DFT results

We ran PBE0@PBE on Ga2TeSe (space group #160) (remark: doubtful: the step to a band edge, which was taken from another method's bands, may not hold here) and found that its calculated band-gap energy is 1.08 eV. Experimentally, GaTe0.5Se0.5 (alloy, monoclinic, C2/m) has a band gap of 1.8 eV (nanostructure, photoluminescence). We ran MACE-MPA-0+D3(BJ) (machine-learned potential) on substitutional phosphorus on the selenium site in Hf3S4Se2 (space group #164) (site fraction 1/8) and found that its energy of substitution is 1.93 eV. When the (010) surface of Pt2SiGe (space group Pmc21) (12.2 Å film) is calculated with DFT-PBE, the vacuum work function is 4.63 eV. We ran DFT-PBE on the scandium gallium aluminum nitride Sc2GaAl3N6 (space group #12) (remark: doubtful: it includes the strain energy of another functional's geometry) and found that its formation enthalpy is -1.16 eV/atom. When a neutral germanium vacancy defect (site 3 of 3) in Ge3Si3N8 (space group #6) (simulation box of 28 atoms) is calculated with DFT-PBEsol, the net spin magnetic moment per cell is 3.997 μ_B. We ran DFT-PBE on AlInPAs (space group #156) and found that its volume per atom is 24.8 Å3/atom. We ran DFT-PBE on a nanosheet of lead sulfide PbS and found that its calculated band-gap energy is 2.07 eV. When the lanthanum neodymium zirconium oxide LaNd3Zr4O14 (space group #166) is calculated with MACE-MPA-0 (machine-learned potential), the bulk modulus B is 166 GPa. When tetragonal scheelite VBiO4 is calculated with DFT-PBEsol, the calculated band-gap energy is 2.06 eV. When the (100) surface plane of rutile-type PdF2 (d_slab = 12.0 Å) is calculated with DFT-PBEsol, the vacuum work function is 6.72 eV. We ran DFT-PBEsol on a neutral indium vacancy defect in yttrium scandium indium nitride YScInN3 (space group #156) (simulation box of 24 atoms) and found that its calculated largest gap near E_F is 1.357 eV and its calculated energy separation between the highest filled and lowest empty states is 0.000 eV. We ran vdW-DF-cx on InAlGa2AsSb3 (space group #8) and found that its volume per atom is 29.5 Å3/atom.